Simulation summary

Rb2UHfS6 (space group #166) | r2SCAN+rVV10 | volume per atom: 27.3 Å^3/atom
Ni2MnGe (space group #123) | r2SCAN | volume per atom: 12.1 Å^3/atom
TiV12Mo6 (space group #2) | r2SCAN | volume per atom: 14.2 Å^3/atom
Pa2ZnAl3 (space group #194) | r2SCAN | volume per atom: 19.3 Å^3/atom
C12H17NO4S (space group P21) | r2SCAN+rVV10 | volume per atom: 8.3 Å^3/atom
Pd8Cu (space group #139) | r2SCAN | volume per atom: 14.6 Å^3/atom
Tl3Pb2NpS6 (space group #12) | r2SCAN+rVV10 | volume per atom: 27.1 Å^3/atom
CaPd2Zn2 (space group I4/mmm) | r2SCAN | volume per atom: 18.6 Å^3/atom
Sr6RhPt2 (space group #162) | r2SCAN | volume per atom: 36.6 Å^3/atom
TaFe2B2 (space group #139) | r2SCAN | volume per atom: 10.0 Å^3/atom
Ta2Pt (space group #69) | r2SCAN | volume per atom: 16.9 Å^3/atom
BaSc4O6 (space group #63) | r2SCAN | volume per atom: 12.6 Å^3/atom
Sr2GeSbTe5 (space group #36) | r2SCAN+rVV10 | volume per atom: 33.2 Å^3/atom
PbSe3 (space group #62) | r2SCAN+rVV10 | volume per atom: 28.5 Å^3/atom
Y3Mg3Pd2Ga (space group #189) | r2SCAN | volume per atom: 22.0 Å^3/atom
LaY2In2 (space group #63) | r2SCAN | volume per atom: 29.7 Å^3/atom
Hf4Fe4Si7 (space group #139) | r2SCAN | volume per atom: 14.0 Å^3/atom
Sr3CuIn3 (space group #12) | r2SCAN | volume per atom: 31.1 Å^3/atom
C10H12Br6N4O (space group #43) | r2SCAN+rVV10 | volume per atom: 13.7 Å^3/atom [observed: volume 14.04 Å³/atom (293 K, diffraction)]
Ag2Se (space group Cmcm) | r2SCAN | volume per atom: 22.9 Å^3/atom [observed: Ag2Se (P212121): volume 19.80 Å³/atom (diffraction)]
HfPtZn2 (space group #63) | r2SCAN | volume per atom: 16.2 Å^3/atom
AcPuO5 (space group #71) | r2SCAN | volume per atom: 17.9 Å^3/atom
Y3Co4Ga4 (space group #217) | r2SCAN | volume per atom: 17.5 Å^3/atom
Pd3AuB (space group #38) | r2SCAN | volume per atom: 14.2 Å^3/atom
Ru3Rh (space group #194) | r2SCAN | volume per atom: 13.5 Å^3/atom
Ni5Cr(PO4)6 (space group #146) | r2SCAN+U | volume per atom: 11.7 Å^3/atom
Rb2Y2NpSe6 (space group C2/m) | r2SCAN+rVV10 | volume per atom: 32.7 Å^3/atom
Ce2Cu2Cd (space group #12) | r2SCAN | volume per atom: 23.3 Å^3/atom
Rb2KMnF6 (space group #87) | r2SCAN+U | volume per atom: 17.3 Å^3/atom
LiSnF5 (space group #15) | r2SCAN | volume per atom: 14.2 Å^3/atom
C12H8AgN3O5 (space group #2) | r2SCAN+rVV10 | volume per atom: 9.6 Å^3/atom
La5Ru2Pd (space group #140) | r2SCAN | volume per atom: 27.0 Å^3/atom